the nickel silicide Ni3Si (#225) was studied in HISS, where its cell volume per atom equals 10.3 Å^3/atom. Ni2Pd2Sn3 (Amm2) was studied in vdW-DF2 (remark: doubtful: it relaxed to a cell whose proportions differ from the given one's by over 8%), where its cell volume per atom equals 21.0 Å^3/atom. the molybdenum tungsten carbide MoW2C (#63) was studied in WC, where its average DOS within approximately ±0.2 eV of the Fermi level equals 0.562 states/eV per atom. Within WC, Hf3Pt (Pm-3n) is found to have an average DOS within approximately ±0.2 eV of the Fermi level of 1.123 states/eV per atom. the cobalt platinum nickel silicide Co2PtNiSi4 (#38) was studied in DFT (r2SCAN), where its cell volume per atom equals 12.0 Å^3/atom. Within PET-OMat-S (machine-learned potential), Ru2Co5Ni3 (P3m1) is found to have an elastic modulus C44 of 83.78 GPa, a ν (Hill average) of 0.292, a polycrystalline longitudinal elastic wave velocity vl of 5.841 km s⁻¹, a speed of sound (shear waves, polycrystal) of 3.164 km s⁻¹ and a Debye temperature (elastic) of 464.7 K. the Nb-Al compound Nb2Al (#139) was studied in DFT-PBEsol, where its average DOS within approximately ±0.2 eV of the Fermi level equals 1.043 states/eV per atom, its average Fermi velocity equals 2.856 10⁵ m/s, its arithmetic mean of the Voigt and Reuss shear moduli equals 56.08 GPa, its isotropic Young's modulus in the Voigt–Reuss–Hill (VRH) scheme equals 150.7 GPa, its elastic modulus C11 equals 225.5 GPa and its elastic modulus C12 equals 146.8 GPa. Within hybrid DFT (HSE06), Ca2SnTe3 (P-3m1) is found to have a cell volume per atom of 32.7 Å^3/atom. Within DFT (LDA), CrSBr (#12) is found to have a magnetic moment per atom of 1.00 μB per atom. In experiments on CrSBr (orthorhombic layered van der Waals, Pmmn), the saturation moment per atom is 0.9167 μB (single crystal, in a saturating field, magnetization). Within DFT (r2SCAN), NbCoGe (Pnma) (+2.25% uniaxial strain along [001]) is found to have a longest Co bond length in the first coordination shell of 2.996 Å and a mean transverse normal strain of -0.704 %. Within PET-MAD-S 1.6 (machine-learned potential), MgAu2F8 (I422) is found to have an E_f of -1.86 eV/atom. Within DFT-PBEsol, the Hf-Ti-In compound Hf2Ti2In (#47) (-2% biaxial strain in the (001) plane) is found to have a cell volume per atom of 19.3 Å^3/atom. Sr2AsF (#166) was studied in DFT-PBEsol, where its E_f equals -1.98 eV/atom. Within DFT (r2SCAN), the Ni-Au-Ag-Bi compound Ni3Au2AgBi2 (#38) is found to have a cell volume per atom of 18.0 Å^3/atom. Within DFT (LDA), the Pt-Pb compound Pt2Pb3 (#164) is found to have a cell volume per atom of 23.2 Å^3/atom. BaPbPCl (R3m) was studied in TM, where its hole eff. mass (directional harmonic avg.) equals 1.135 mₑ. TlRbLi2TeSe (#6) (+3% biaxial strain in the (001) plane) was studied in DFT-PBEsol, where its longest Te bond length in the first coordination shell equals 2.894 Å and its lattice strain Δd/d0 of the (001) planes equals -1.276 %. Within hybrid DFT (HSE06), the mercury arsenide HgAs2 (#33) is found to have a theoretical density of 7.064 g cm⁻³, a mean NN distance of 2.479 Å, an a of 10.34 Å, a unit-cell parameter b of 5.747 Å, a c-axis length of 5.543 Å and a ⟨dNN⟩ (Hg site, 4-fold coordination) of 2.682 Å. Within DFT (r2SCAN), the Ir-Cu compound Ir3Cu5 (#99) is found to have an E_f of 0.13 eV/atom. the palladium selenide Pd3Se4 (#12) was studied in HSE12s, where its theoretical Eg equals 0.00 eV. Within WC, Ba2PdHg3Ga4 (P-4m2) is found to have a theoretical Eg of 0.00 eV. Within PET-OMat-S (machine-learned potential), the Ti-Co-Cu-Ni compound TiCoCuNi (#216) is found to have a cell volume per atom of 12.2 Å^3/atom. SnCl3F3Si (#12) was studied in r2SCAN+D3(BJ), where its theoretical Eg equals 3.68 eV. C4H5NO4Se (#2) (+2.4% uniaxial strain along [010], other dimensions held) was studied in DD-PBE0, where its theoretical lowest direct band-gap energy E_dir equals 5.721 eV. the yttrium zirconium germanide YZrGe (#129) was studied in GAM, where its E_f equals -0.50 eV/atom. Within rVV10, Mg3HgN2O (#123) is found to have a cell volume per atom of 12.3 Å^3/atom. Within DFT-PBEsol, marcasite-type RhN2 is found to have an average DOS within approximately ±0.4 eV of the Fermi level of 0.445 states/eV per atom. SnCd3SeTe3 (#38) was studied in PET-MAD-S 1.6 (machine-learned potential) (remark: without LO-TO splitting), where its ω_max(Γ) equals 160 1/cm. the Mo-Co-Cu-Al compound MoCo2CuAl4 (#166) was studied in MACE-MPA-0 (machine-learned potential), where its E_f equals -0.30 eV/atom. Within rev-vdW-DF2, SiSeS (P-4m2) is found to have a theoretical density of 3.403 g cm⁻³, a mean NN distance of 2.244 Å, an a of 3.478 Å, a c-axis length of 11.22 Å and a ⟨dNN⟩ (Si site, 4-fold coordination) of 2.244 Å. As measured, SiSeS (phase not stated) has a density of 2.63 g/cm³ (orthorhombic, shock-synthesised). the barium zirconium tin oxide Ba2ZrSnO6 (#123) was studied in PBE0@PBE, where its theoretical Eg equals 4.77 eV. Experimentally, BaZr0.5Sn0.5O3 (alloy, Pm-3m) has a band gap of 4.2 eV (UV-vis diffuse reflectance at room temperature). Within DFT (r2SCAN), the scandium indium oxide Sc3InO (#221) (+1.5% uniaxial strain along [111]) is found to have an a of 4.456 Å, a theoretical density of 4.987 g cm⁻³, a mean NN distance of 2.409 Å, a shortest O–X distance (X in the first shell) of 2.228 Å, a longest O bond length in the first coordination shell of 2.228 Å and a mean transverse normal strain of -0.329 %.